First-principles data

FrNa2SbS4 in I-42m, Si substituting for Sb, 1 in 4 by DFT-PBEsol => calculated largest gap near EF 1.923 eV, calculated energy separation between the highest filled and lowest empty states 0.000 eV
LuSBr in Pmmn by r2SCAN+D3(BJ) => calculated largest gap near EF 3.159 eV, calculated energy separation between the highest filled and lowest empty states 3.159 eV
AgCd₂GaTe₄ in No. 121 by r2SCAN+rVV10 => calculated largest gap near EF 0.962 eV, calculated energy separation between the highest filled and lowest empty states 0.962 eV
LiO in P42/mnm, Mg substituting for Li, 1 in 16 by LAK (remark: doubtful) => calculated largest gap near EF 2.141 eV [experiment: undoped LiO (P63/mmc): optical gap = 3.0 eV (powder, 295 K, UV/Vis diffuse reflectance)]
wolframite-type InVO₄ by MN15-L => calculated largest gap near EF 2.429 eV, calculated energy separation between the highest filled and lowest empty states 2.429 eV
Cs₄In₂S₅ in No. 2 by r2SCAN+D3(BJ) => calculated largest gap near EF 2.735 eV, calculated energy separation between the highest filled and lowest empty states 2.735 eV
CuBC4N4 in P-43m, Zn substituting for N, 1 in 16 by DFT (LDA) (remark: doubtful) => calculated largest gap near EF 0.961 eV
Tl₂PdClBr₃ in No. 38, neutral antisite Cl on the Tl sublattice, 28-site supercell by DFT-HSE06 => calculated largest gap near EF 1.352 eV, calculated energy separation between the highest filled and lowest empty states 1.352 eV
InGaAl₂Sb₄ in No. 38, neutral antisite Ga on the Al sublattice (site 2 of 2), 32-site supercell by DD-RSH-CAM => calculated largest gap near EF 1.045 eV, calculated energy separation between the highest filled and lowest empty states 1.045 eV
HfS₃ in No. 11, vanadium-on-Hf substitution, substituted fraction x = 1/8 by HSE06+D3(BJ) => calculated largest gap near EF 1.954 eV, calculated energy separation between the highest filled and lowest empty states 1.954 eV, total spin moment ms of the cell 1 Bohr magnetons, largest atomic spin magnetic moment 1.363 Bohr magnetons [experiment: undoped HfS3 (ZrSe3 type, P21/m): optical gap = 1.95 eV (diffuse reflectance spectroscopy)]
Ga₄AsSb₃ in No. 8, Al-on-Ga substitution (site 2 of 6), 12.5% Al doping by DFT-HSE06 => calculated largest gap near EF 0.811 eV, calculated energy separation between the highest filled and lowest empty states 0.811 eV [experiment: undoped GaAs0.25Sb0.75 (alloy, F-43m): band gap = 0.68 eV (polycrystal, 300 K, optical)]
Mo₄S₅Se₂Te, sheet by DFT-HSE06 => calculated largest gap near EF 2.060 eV, calculated energy separation between the highest filled and lowest empty states 2.060 eV
MoReS4, neutral Mo-on-Re antisite (site 2 of 2) in a sheet, 36-atom cell by TASK (remark: doubtful: a missing or small moment may come from starting with too little spin, or none) => calculated largest gap near EF 0.844 eV, calculated energy separation between the highest filled and lowest empty states 0.000 eV
RbGaPH in No. 156, neutral vacant Rb site, 36-site supercell by DFT-r2SCAN => calculated largest gap near EF 2.156 eV, calculated energy separation between the highest filled and lowest empty states 0.000 eV
Ga2Al2PAs3 in Cm, Se substituting for As (site 4 of 4), 1 in 12 by DFT-HSE06 => calculated largest gap near EF 1.888 eV, calculated energy separation between the highest filled and lowest empty states 0.000 eV
Cd₂Si₂P₃As in No. 5 by DFT-HSE06 => calculated largest gap near EF 1.918 eV, calculated energy separation between the highest filled and lowest empty states 1.918 eV